Computed values

| Crystal | Space group | Case | Method | Remark | Result | expt. |
|---|---|---|---|---|---|---|
| GaP | P63mc | on the lattice of GaAs | LDA | - | theoretical band gap 0.4 eV | GaP (P63mc): band gap = 2.19 eV (nanostructure, film, 10 K, photoluminescence excitation) |
| Zr3C2 | P63/mmc | on the lattice of Ti3C2 | LDA | - | density of states within about 0.2 eV of the Fermi level 0.145 states/eV per atom | - |
| ordered Nb0.5Ta0.5W | P2/m | -2.4% biaxial strain in the (001) plane, other dimensions held | PBE | doubtful | energy relative to the unstrained cell 35.19 meV/atom | - |
| Ni2AlCo | R3m | - | EAM (force field) | doubtful: it relaxed to a cell whose proportions differ from the given one's by over 8% | shear modulus (Hill average) 45.41 GPa; Young's modulus (Hill average) 120.7 GPa; elastic constant C11 198.2 GPa; elastic constant C12 88.52 GPa; elastic constant C13 68.99 GPa; elastic constant C33 205.9 GPa | - |
| Sb2FeGaO6 | R3 | - | SevenNet-0 (machine-learned potential) | - | lowest optical phonon at the zone centre (negative if imaginary) 54.02 cm⁻¹ | - |
| AlIn4P4As | Imm2 | - | LDA | - | bulk modulus 72 GPa | - |
| ZnSiN2 | P3m1 | at 1.5 GPa | GLLB-SC | - | theoretical smallest direct gap 1.773 eV | - |
| HfGeO4 | P-4m2 | - | r²SCAN | without LO-TO splitting | highest zone-center phonon 740 cm⁻¹ | - |